Calculated properties

Within HSE12s, Sc2HfIn [P4/mmm] is found to have an average volume per atom of 23 Å3/atom. Within DSH, NaScO2 [R-3m] (on the lattice of NaYbO2) is found to have a calculated lowest direct band-gap energy E_dir of 7.014 eV. InAlSe2 [C2/c] was studied in r2SCAN (remark: without LO-TO splitting), where its maximum zone-center phonon frequency (no LO-TO splitting) equals 424 cm⁻¹. Within PBEsol, Mo5Ni [C2/m] (remark: without LO-TO splitting) is found to have a maximum zone-center phonon frequency (no LO-TO splitting) of 251 cm⁻¹. In2Ir2NiSiTi3 [Amm2] was studied in SevenNet-0 (machine-learned potential), where its average volume per atom equals 16 Å3/atom. In experiments on unstrained In2Si2O7 (C2/m), the volume is 11.89 Å³/atom (300 K, diffraction). Within r2SCAN, In2Si2O7 [C2/m] (-1.6% uniaxial strain along [001]) is found to have an average volume per atom of 12 Å3/atom. AuCuZn4 [C2/m] was studied in BEEF-vdW, where its average volume per atom equals 15 Å3/atom. Within PBEsol, Ca2MoO5 [C2] (-0.75% biaxial strain in the (001) plane) is found to have an average volume per atom of 15 Å3/atom. C17H13F3O5S [P-1] was studied in PBEsol+D3(BJ), where its harmonic average of the effective mass of holes over crystal directions equals 2.177 mₑ. Within PBEsol, AsBiN2Sr6 [Fm-3m] (fixed Sr6N2BiSb cell) is found to have a CBM effective mass of 0.21 mₑ. C16H6S6 [C2/c] (external pressure of 1.5 GPa) was studied in optB88-vdW, where its CBM effective mass equals 2.52 mₑ. Within r2SCAN, CaMnCl4 [P2/m] (remark: doubtful: it includes the strain energy of another functional's geometry) is found to have a ΔH_f of -2.1 eV atom⁻¹. Mg3Pd4Al2 [P-3m1] (on the lattice of Mg3Pd4Hg2) was studied in optB86b-vdW (remark: doubtful), where its density of states within about 0.2 eV of the Fermi energy equals 0.378 states/eV per atom. Within PBEsol, PtInSi [P4/nmm] is found to have an average volume per atom of 18 Å3/atom. F6LiRbRh [P312] was studied in PBEsol (remark: without LO-TO splitting), where its maximum zone-center phonon frequency (no LO-TO splitting) equals 596 cm⁻¹. Within N12-SX, NTiY3 [Pm-3m] (remark: doubtful) is found to have a net magnetic moment μ of 0.8 μB/atom.